Calculated properties

Experiment gives Te (P3121) a volume of 34.00 Å³/atom (diffraction). At the DFT (PBEsol) level, Te (space group Pm-3m) shows a volume of 31.3 Å³ per atom.
According to HSE06 hybrid DFT, AgPbSeF (space group P4/nmm) (biaxial ε∥ = -2%, (001) plane) has a volume of 20.1 Å³ per atom.